Calculated properties

Al<sub>Zn</sub> in BeZnO<sub>2</sub> in #156 (1 in 9) was studied in MACE-MPA-0+D3(BJ) (machine-learned potential), where its substitution energy E<sub>sub</sub> equals -3.23 eV.
Within DFT (PBEsol), Ti<sub>2</sub>AlGaO<sub>6</sub> in #146 is found to have a net magnetic moment μ of 0.20 Bohr magnetons per atom.
Within SevenNet-l3i5 (machine-learned potential), Li<sub>i</sub><sup>0</sup> in rock-salt calcium monoselenide in #225 (32-atom cell, Se-rich) is found to have a defect formation energy of -0.16 eV.
Within optB88-vdW, ordered Sn<sub>0.5</sub>Ge<sub>0.5</sub>Se in #11 (remark: doubtful: it includes the strain energy of another functional's geometry) is found to have a ΔH<sub>f</sub> of -0.35 eV per atom.
Ti<sub>2</sub>Co<sub>3</sub>GeSi<sub>3</sub> in #38 was studied in MACE-MPA-0 (machine-learned potential), where its compression modulus equals 160 GPa.
A free-standing 2D crystal of BiInSb<sub>2</sub>Te<sub>6</sub> in #8 (2 layers) was studied in PBE+D3(BJ), where its average nearest-neighbour interatomic distance equals 3.000 Å, its z<sub>max</sub> − z<sub>min</sub> of the atomic positions equals 17.35 Å and its average interlayer spacing equals 9.983 Å.
P substituting for S in TiMoS2Te2 in P-6m2 (1 in 8) was studied in DFT (LDA) (remark: doubtful: it includes the strain energy of another functional's geometry), where its substitution energy E<sub>sub</sub> equals 1.16 eV.
Within DFT (LDA), Se<sub>P</sub> (site 2 of 2) in ordered AlAs<sub>0.5</sub>P<sub>0.5</sub> in #156 (1 in 8) is found to have an a of 3.933 Å, a c of 12.80 Å, an average of the 4 shortest interatomic distances from the doping site of 2.519 Å and a change in average atomic volume of 0.657 %.
F substituting for O (site 5 of 5) in Al2GeSiO7 in Cm (14.3% F) was studied in BLYP (remark: doubtful: differences from other cells or methods may come from unequal k-meshes, smearings or other settings), where its largest atomic spin magnetic moment equals 0.117 μ_B.
A (001) slab of TiAl<sub>4</sub> in #71 (7.0 Å film) was studied in PET-OMat-S (machine-learned potential), where its surface energy γ equals 1.43 J/m².
A free-standing 2D crystal of ordered Sb<sub>2</sub>Se<sub>2.5</sub>S<sub>0.5</sub> was studied in DFT (PBEsol), where its average nearest-neighbour interatomic distance equals 2.608 Å, its z<sub>max</sub> − z<sub>min</sub> of the atomic positions equals 6.862 Å, its a equals 3.913 Å, its lattice constant b equals 14.11 Å, its mean S NN distance equals 2.494 Å and its mean Se NN distance equals 2.643 Å.
Within DFT (PBE), Na<sub>3</sub>LiH<sub>8</sub>O<sub>4</sub>Cl<sub>4</sub> in #12 is found to have a ΔH<sub>f</sub> of -1.35 eV per atom.
Sc2AlN3 in C2/m was studied in DFT (PBEsol), where its ΔH<sub>f</sub> equals -1.77 eV per atom.
As measured, BP (cubic, F-43m) has a density of 2.9 g/cm³ (298 K). Within DFT (PBEsol), wurtzite boron monophosphide is found to have an a of 3.180 Å, a c of 5.275 Å, a density of 3.004 g/cm³, an average nearest-neighbour interatomic distance of 1.952 Å and an average distance d<sub>avg</sub> from P to the 4 nearest atoms of 1.958 Å.
In experiments on Ru (P63/mmc), the product of resistivity and mean free path is 5.06 10⁻¹⁶ Ω m² (film, by Fuchs' model, Fuchs-Sondheimer fit of resistivity against thickness). Within DFT (PBE), fcc elemental ruthenium is found to have a near-Fermi-level density of states (DOS, window half-width ≈ 0.4 eV) of 1.069 states/eV per atom, a direction-averaged Drude plasma frequency of 10.69 eV and a mean ρ<sub>0</sub> × λ over crystal directions of 3.471 10⁻¹⁶ Ω m².
Experiment gives In0.5Al0.5N (alloy, wurtzite, P63mc) an optical gap of 2.56 eV (film, sputtered on sapphire, degenerate n-type 10^20-10^21 cm-3, Burstein-Moss shifted). A (010) slab of ordered In<sub>0.5</sub>Al<sub>0.5</sub>N in #26 (5.8 Å film) was studied in DFT (PBE), where its computed energy gap equals 1.10 eV.